First-principles data

r2SCAN gives Nb2PtAu in I4/mmm an electron-phonon resistivity at 300 K of 13.9 μΩ-cm. PET-OMat-S (machine-learned potential) gives RuIn$_{3}$ in P4$_{2}$/mnm, tetragonal ((110) plane strained biaxially by -1.2%) a cell volume per atom of 22.7 A^3/atom. r2SCAN+D3(BJ) predicts that Cd$_{5}$OTe$_{4}$ in I$\bar{4}$m2, tetragonal has a conduction-band effective mass of 0.09 m_0. r2SCAN predicts that HgPtF6 in R-3, rhombohedral has a frequency of the lowest Γ-point optical mode (negative values denote imaginary frequencies) of 99.24 cm-1, an orientationally averaged electronic relative permittivity ε$_{r}$,∞ of 3.323, a static refractive index n(0) averaged over directions of 1.823 and a double refraction (n$_{e}$ − n$_{o}$) of 0.072. PET-OMat-S (machine-learned potential) predicts that Hf$_{2}$Ti$_{2}$CN in Pm, monoclinic has a frequency of the lowest Γ-point optical mode (negative values denote imaginary frequencies) of 77.06 cm-1. HSE06 predicts that Rb$_{3}$Sc$_{2}$AlSb$_{3}$H$_{3}$ in R3, rhombohedral has a calculated E$_{gap}$ of 2.27 eV. DD-RSH-CAM predicts that Ca$_{2}$ScBiO$_{6}$ in R$\bar{3}$, rhombohedral has a calculated direct gap E$_{g}$,dir of 5.300 eV. MACE-MPA-0 (machine-learned potential) gives Al$_{2}$Ni$_{3}$As in R$\bar{3}$m, rhombohedral a bulk elastic modulus of 133 GPa. HSE06+D3(BJ) gives Sc$_{2}$InSbTe$_{6}$ in Cm, monoclinic a calculated E$_{gap}$ of 0.38 eV. HSE06 gives FeCr$_{2}$S$_{4}$ (iron chromium sulfide) in C2/m, monoclinic a cell volume per atom of 13.4 A^3/atom. Measurements on FeCr2S4 (Fd-3m) find a volume of 17.83 Å³/atom (diffraction). HSE06 gives AgHg$_{2}$BSe$_{3}$S in Pmn2$_{1}$, orthorhombic an avg. NN distance (Se) of 2.079 angstrom. WC predicts that NaIn$_{2}$ClBr$_{2}$ in I4/mmm, tetragonal has a calculated direct gap E$_{g}$,dir of 1.680 eV. r2SCAN predicts that Si$_{2}$CGe in Fmm2, orthorhombic (under uniaxial strain of -1.6% in the [001] direction) (remark: without LO-TO splitting) has a highest phonon wavenumber at q = 0 (without LO–TO splitting) of 698 cm-1. r2SCAN predicts that HfNi$_{2}$Si$_{2}$ in I4/mmm, tetragonal (under uniaxial strain of -1% in the [001] direction) has a cell volume per atom of 13.3 A^3/atom. PET-OMat-S (machine-learned potential) predicts that Sc$_{2}$TeSe$_{3}$ in P1, triclinic ((010) plane strained biaxially by -3%) has a cell volume per atom of 25.5 A^3/atom. HISS+SOC gives Sr2Mg2HfScAu4 in C222 (on the lattice of Sr2Mg2HfScPt4) a calculated E$_{gap}$ of 0.00 eV. HISS+SOC predicts that Sr$_{2}$CuInO$_{3}$Se in P4/nmm, tetragonal has a frequency of the lowest Γ-point optical mode (negative values denote imaginary frequencies) of -54.68 cm-1. HSE06 gives CsAgSe in P4/nmm, tetragonal a heat of formation of -0.76 eV per atom. HSE12 predicts that K$_{2}$Li$_{2}$HfSe$_{4}$ in C2/m, monoclinic has a calculated direct gap E$_{g}$,dir of 2.187 eV. r2SCAN+D3(BJ) predicts that Hf$_{2}$N$_{2}$AtBr in C2/c, monoclinic has a heat of formation of -1.85 eV per atom. HISS+SOC gives MgZn$_{3}$Se$_{4}$ in P$\bar{4}$3m, cubic a calculated E$_{gap}$ of 2.94 eV. LDA (VWN) predicts that AlB2-type tantalum diboride has a density of states N(E) averaged over approximately E$_{F}$ ± 0.4 eV of 0.332 states/eV per atom. optB88-vdW predicts that MoCo in P4/mmm has a density of states N(E) averaged over approximately E$_{F}$ ± 0.2 eV of 0.673 states/eV per atom and an avg. Fermi velocity v$_{F}$ of 5.181 10⁵ m/s. PBEsol gives HfTiCN in Pmma a bulk elastic modulus of 258 GPa. HSE06+BSE gives H3OBr in R3m a binding energy E$_{b}$ of the lowest-energy direct exciton of 0.739 eV, an optical gap (lowest bright exciton) of 5.003 eV and a n$_{BSE}$(589 nm) of 1.793. PBEsol gives CaBi2O4 in C2/m a cell volume per atom of 17.1 A^3/atom. DSH gives CaBiO$_{2}$I in I4mm, tetragonal (at the lattice parameters of PbBiO$_{2}$I) a calculated E$_{gap}$ of 3.09 eV. r2SCAN predicts that LaNi$_{2}$P$_{2}$ in I4/mmm, tetragonal (P = 7.5 GPa) has a density of states N(E) averaged over approximately E$_{F}$ ± 0.2 eV of 0.348 states/eV per atom, an isotropically averaged Drude plasma energy of 4.170 eV, an intraband plasma energy for polarisation parallel to the basal plane of 3.960 eV, a Drude plasma frequency for light polarized along c of 4.562 eV, a bulk resistivity × MFP, directional mean of 14.87 10⁻¹⁶ Ω m² and an in-plane ρλ product of 16.59 10⁻¹⁶ Ω m². PBE0 predicts that LuZn$_{3}$InO$_{6}$ in R3m, rhombohedral has a calculated direct gap E$_{g}$,dir of 3.422 eV. r2SCAN gives TiAg in Pmma, orthorhombic ((010) plane strained biaxially by -1.2%) a calculated E$_{gap}$ of 0.00 eV. TPSS predicts that Fe in Fm-3m (at 7.5 GPa) (remark: doubtful) has a cell volume per atom of 9.8 A^3/atom. When Fe (Fm-3m) at ambient pressure is measured, the volume is 11.58 Å³/atom (diffraction). GFN1-xTB (tight binding) gives Mo$_{3}$SSe$_{4}$Te in Cm, monoclinic (remark: doubtful: it relaxed to a cell whose proportions differ from the given one's by over 8%) a bulk elastic modulus of 56 GPa.